Tb3SiBr3 (I4132): theory against experiment

Volume: calculated: r2SCAN+rVV10 27.12 Å³/atom | expt.: 26.93 Å³/atom (293 K, diffraction)